We ran PBEsol on B2 AuZn (Pm-3m) (-2% biaxial strain in the (001) plane) and found that its DOS within ~0.2 eV of E$_{F}$ is 0.235 states/eV per atom, its average v$_{F}$ is 14.51 10⁵ m/s, its strain energy is -1.089 meV atom⁻¹ and its average in-plane stress (tensile positive) is -0.525 GPa.
We ran r²SCAN on MoSi$_{2}$C$_{3}$ (Imm2) (-1.5% uniaxial strain along [100]) and found that its DOS within ~0.2 eV of E$_{F}$ is 0.337 states/eV per atom.
We ran PBEsol on CuC$_{6}$ (P6/mmm) and found that its DOS within ~0.2 eV of E$_{F}$ is 0.260 states/eV per atom.
When Fe$_{2}$GaSb (Pmn2$_{1}$) is calculated with vdW-DF-cx, the DOS within ~0.2 eV of E$_{F}$ is 0.633 states/eV per atom, the degree of spin polarisation around E$_{F}$ is -24.50 % and the maximum spin magnetic moment on a single atom is 2.050 μ_B.
When TiIrO$_{4}$ (Cmmm) (+2% uniaxial strain along [001]) is calculated with LDA, the DOS within ~0.2 eV of E$_{F}$ is 0.370 states/eV per atom.
When Pt (Fm-3m) is calculated with r²SCAN, the DOS within ~0.2 eV of E$_{F}$ is 1.809 states/eV per atom, the average v$_{F}$ is 4.201 10⁵ m/s, the Drude ħω_p (rms average over x, y and z) is 8.638 eV and the orientation-averaged ρλ product is 3.662 10⁻¹⁶ Ω m². As measured, it has a plasma energy of 5.15 eV (Drude fit by eye to infrared optical constants).
When ThRh2Si2 (I4/mmm) (+2.4% biaxial strain in the (100) plane, other dimensions held) is calculated with r²SCAN, the DOS within ~0.2 eV of E$_{F}$ is 0.539 states/eV per atom, the strain energy is 23.03 meV atom⁻¹ and the average in-plane stress (tensile positive) is 8.399 GPa.
When C40 tantalum disilicide is calculated with SCAN, the DOS within ~0.2 eV of E$_{F}$ is 0.336 states/eV per atom.
We ran PBE on orthorhombic Ti2MoWCN (No. 44) (biaxially strained by +1.5% in the (001) plane, cell otherwise fixed) and found that its DOS within ~0.2 eV of E$_{F}$ is 0.838 states/eV per atom, its strain energy is 9.537 meV atom⁻¹ and its average in-plane stress (tensile positive) is 8.086 GPa.
When Co$_{2}$Ni$_{3}$Cu$_{2}$ (R3m) (-3% biaxial strain in the (0001) plane, other dimensions held) is calculated with AM05, the DOS within ~0.2 eV of E$_{F}$ is 0.967 states/eV per atom, the degree of spin polarisation around E$_{F}$ is -61.97 % and the maximum spin magnetic moment on a single atom is 1.658 μ_B.
When Hf$_{2}$Ti$_{2}$NbN$_{5}$ (Cm) is calculated with r²SCAN, the DOS within ~0.2 eV of E$_{F}$ is 0.294 states/eV per atom.
We ran r²SCAN on FeB-type thorium monosilicide and found that its DOS within ~0.2 eV of E$_{F}$ is 0.586 states/eV per atom.
We ran PBEsol on Hf3ZrN2 (Amm2) (+2.4% uniaxial strain along [001]) and found that its DOS within ~0.2 eV of E$_{F}$ is 0.440 states/eV per atom, its strain energy is 8.332 meV atom⁻¹ and its σ (uniaxial, tension positive) is 7.274 GPa.
When rock-salt InN (Fm-3m) (-0.75% biaxial strain in the (001) plane) is calculated with PBEsol (remark: doubtful), the DOS within ~0.2 eV of E$_{F}$ is 0.018 states/eV per atom.
When FeO (Fm-3m) (+1.5% uniaxial strain along [111]) is calculated with LDA, the DOS within ~0.2 eV of E$_{F}$ is 0.839 states/eV per atom, the average v$_{F}$ is 2.806 10⁵ m/s, the degree of spin polarisation around E$_{F}$ is -59.43 % and the maximum spin magnetic moment on a single atom is 3.489 μ_B. Measurements on FeO (Fm-3m) find an ordered moment of 4.03 μB (for Fe, for the composition Fe₀.₉₉O, at 8 K, by neutron diffraction, on a powder).
When Pd2AuIn (Fm-3m) is calculated with LDA, the DOS within ~0.2 eV of E$_{F}$ is 0.373 states/eV per atom and the average v$_{F}$ is 9.138 10⁵ m/s.
When Hf$_{2}$CN (C2/m) (on the lattice of Nb2CN) is calculated with PBE, the DOS within ~0.2 eV of E$_{F}$ is 0.212 states/eV per atom.
When Li$_{2}$AlGa$_{2}$As (P3m1) (+3% biaxial strain in the (10-10) plane) is calculated with RPBE, the DOS within ~0.2 eV of E$_{F}$ is 0.193 states/eV per atom.
We ran LDA on CrNiAs$_{2}$Se$_{6}$ (C2) (at 8 GPa) and found that its DOS within ~0.2 eV of E$_{F}$ is 0.319 states/eV per atom, its degree of spin polarisation around E$_{F}$ is -9.16 % and its maximum spin magnetic moment on a single atom is 1.987 μ_B.
We ran LDA on WMoNi$_{5}$Ir (Amm2) (on the lattice of WMoRu5Ir) and found that its DOS within ~0.2 eV of E$_{F}$ is 1.028 states/eV per atom.
When Sb$_{2}$GaP$_{2}$As (P3m1) (on the lattice of In2GaP2As) is calculated with PBEsol, the DOS within ~0.2 eV of E$_{F}$ is 0.429 states/eV per atom.
When WC-type NbN (P-6m2) (at 9 GPa) is calculated with PBE, the DOS within ~0.2 eV of E$_{F}$ is 0.115 states/eV per atom.
We ran r2SCAN+rVV10 on an isolated sheet of Re2S3Se (lattice fixed to that of W2S3Se) (remark: doubtful: the cells may differ in a second way, such as a distortion that only some of them made, so their differences needn't come from the stated change) and found that its DOS within ~0.2 eV of E$_{F}$ is 0.392 states/eV per atom.
When Ti$_{2}$V$_{2}$Si$_{3}$Ge (Pmm2) is calculated with PBE, the DOS within ~0.2 eV of E$_{F}$ is 0.645 states/eV per atom.
When trigonal FeWS3Se (No. 156) (1.5 GPa) is calculated with LDA, the DOS within ~0.2 eV of E$_{F}$ is 0.545 states/eV per atom, the degree of spin polarisation around E$_{F}$ is -38.10 % and the maximum spin magnetic moment on a single atom is 1.422 μ_B.
We ran PBEsol on AgSn (P6$_{3}$/mmc) and found that its DOS within ~0.2 eV of E$_{F}$ is 0.363 states/eV per atom, its average v$_{F}$ is 11.26 10⁵ m/s and its total-energy difference E − E_P3m1 is -77.56 meV atom⁻¹.
We ran PBEsol on VNbC2 (P4/mmm) (on the lattice of TaNbC2) and found that its DOS within ~0.2 eV of E$_{F}$ is 0.593 states/eV per atom, its average v$_{F}$ is 4.546 10⁵ m/s, its shear modulus (VRH average) is 172.7 GPa, its polycrystalline Young's modulus (Hill) is 409.8 GPa, its c$_{11}$ is 447.5 GPa and its c$_{12}$ is 120.5 GPa.
We ran rev-vdW-DF2 on InB2N2P (P3m1) and found that its DOS within ~0.2 eV of E$_{F}$ is 0.131 states/eV per atom.
When Sn$_{2}$Cd$_{2}$SeTe$_{3}$ (Pmm2) is calculated with LDA, the DOS within ~0.2 eV of E$_{F}$ is 0.227 states/eV per atom.
When ZnGeN$_{2}$ (zinc germanium dinitride) (Ima2) is calculated with MS2, the DOS within ~0.2 eV of E$_{F}$ is 0.086 states/eV per atom.
We ran PBEsol on Pd$_{2}$Pt$_{3}$Ni$_{3}$ (Pmmm) and found that its DOS within ~0.2 eV of E$_{F}$ is 1.634 states/eV per atom, its degree of spin polarisation around E$_{F}$ is -46.30 % and its maximum spin magnetic moment on a single atom is 0.798 μ_B.
When NbWS4 (Cm) (-2.4% biaxial strain in the (100) plane) is calculated with GFN1-xTB (tight binding), the DOS within ~0.2 eV of E$_{F}$ is 0.641 states/eV per atom, the strain energy is 11.48 meV atom⁻¹ and the average in-plane stress (tensile positive) is -5.096 GPa.